At the MACE-MPA-0 (machine-learned potential) level, CoNi3SiPb3 (space group Pm) (remark: doubtful: it relaxed to a cell whose proportions differ from the given one's by over 8%; without LO-TO splitting) shows a highest phonon wavenumber at q = 0 (without LO–TO splitting) of 406 cm-1. At the PBEsol level, MgGeZnO3 (space group P3m1) (remark: without LO-TO splitting) shows a highest phonon wavenumber at q = 0 (without LO–TO splitting) of 539 cm-1. According to r2SCAN, HfZr (space group P-6m2) (-1.5% biaxial strain in the (0001) plane) (remark: without LO-TO splitting) has a highest phonon wavenumber at q = 0 (without LO–TO splitting) of 123 cm-1. At the TPSS level, Ba2AgSb (space group Fm-3m) (remark: without LO-TO splitting) shows a highest phonon wavenumber at q = 0 (without LO–TO splitting) of 92 cm-1. At the PBE level, a sheet of CoCl2 (+2.4% biaxial strain in its plane) (remark: without LO-TO splitting) shows a highest phonon wavenumber at q = 0 (without LO–TO splitting) of 229 cm-1. According to MACE-MPA-0+D3(BJ) (machine-learned potential), Zr3Si3N8 (space group Pm) (remark: without LO-TO splitting) has a highest phonon wavenumber at q = 0 (without LO–TO splitting) of 792 cm-1. At the PET-OMat-S (machine-learned potential) level, Ni2PAsS2 (space group P21) (remark: without LO-TO splitting) shows a highest phonon wavenumber at q = 0 (without LO–TO splitting) of 386 cm-1. At the vdW-DF-C09 level, SrAuAs (space group P63/mmc) (-1.5% biaxial strain in the (10-10) plane) (remark: without LO-TO splitting) shows a highest phonon wavenumber at q = 0 (without LO–TO splitting) of 184 cm-1. According to rigid-ion Morse (force field), SnSiO4 (space group F-43m) (remark: without LO-TO splitting) has a highest phonon wavenumber at q = 0 (without LO–TO splitting) of 1030 cm-1. At the PET-OMat-S (machine-learned potential) level, Fe5NiTe6 (space group P-3m1) (remark: without LO-TO splitting) shows a highest phonon wavenumber at q = 0 (without LO–TO splitting) of 213 cm-1. At the PBE+D3(BJ) level, AgAlPCl (space group R3m) (remark: without LO-TO splitting) shows a highest phonon wavenumber at q = 0 (without LO–TO splitting) of 402 cm-1. According to MACE-MPA-0 (machine-learned potential), CdNiPCl (space group I-4m2) (remark: without LO-TO splitting) has a highest phonon wavenumber at q = 0 (without LO–TO splitting) of 361 cm-1. According to MACE-MPA-0 (machine-learned potential), Ag2ZnO4 (space group I41/amd) (on the lattice of Cu2ZnO4) (remark: without LO-TO splitting) has a highest phonon wavenumber at q = 0 (without LO–TO splitting) of 694 cm-1. Experiment gives unstrained Ag2O (Pn-3m) a highest zone-centre phonon of 540 cm⁻¹ (powder, 300 K, far-infrared absorption). According to PET-OMat-S (machine-learned potential), cubic silver(I) oxide (-0.8% uniaxial strain along [110]) (remark: without LO-TO splitting) has a highest phonon wavenumber at q = 0 (without LO–TO splitting) of 529 cm-1. At the PBEsol level, TiSiC2 (space group P3m1) (-0.8% biaxial strain in the (11-20) plane) (remark: without LO-TO splitting) shows a highest phonon wavenumber at q = 0 (without LO–TO splitting) of 726 cm-1. At the PET-OMAD-S (machine-learned potential) level, Pt6GeSi2 (space group P-6) (remark: without LO-TO splitting) shows a highest phonon wavenumber at q = 0 (without LO–TO splitting) of 366 cm-1. At the PET-OMat-S (machine-learned potential) level, Ga2AlBN4 (space group R3m) (remark: without LO-TO splitting) shows a highest phonon wavenumber at q = 0 (without LO–TO splitting) of 1105 cm-1. According to PET-OMAD-S (machine-learned potential), Cd2SeTe (space group P3m1) (at 4 GPa) (remark: without LO-TO splitting) has a highest phonon wavenumber at q = 0 (without LO–TO splitting) of 199 cm-1. At the rev-vdW-DF2 level, PtPdSe2S2 (space group P21) (remark: without LO-TO splitting) shows a highest phonon wavenumber at q = 0 (without LO–TO splitting) of 361 cm-1. According to LDA, ScAlN2 (space group P4/mmm) (+0.8% biaxial strain in the (110) plane) (remark: without LO-TO splitting) has a highest phonon wavenumber at q = 0 (without LO–TO splitting) of 637 cm-1. At the r2SCAN level, WSiGe (space group P3212) (+1.5% uniaxial strain along [0001]) (remark: without LO-TO splitting) shows a highest phonon wavenumber at q = 0 (without LO–TO splitting) of 347 cm-1. At the PBEsol level, LaAgO2 (space group R-3m) (at 2.5 GPa) (remark: without LO-TO splitting) shows a highest phonon wavenumber at q = 0 (without LO–TO splitting) of 598 cm-1. In experiments on NiSi (Pnma), the highest zone-centre phonon is 398 cm⁻¹ (film, Raman scattering at room temperature). At the PBEsol level, nickel monosilicide (NiSi) (space group Pmmn) (+2.4% biaxial strain in the (100) plane) (remark: without LO-TO splitting) shows a highest phonon wavenumber at q = 0 (without LO–TO splitting) of 378 cm-1. At the PBEsol level, PtTaRu2 (space group Fm-3m) (remark: without LO-TO splitting) shows a highest phonon wavenumber at q = 0 (without LO–TO splitting) of 136 cm-1.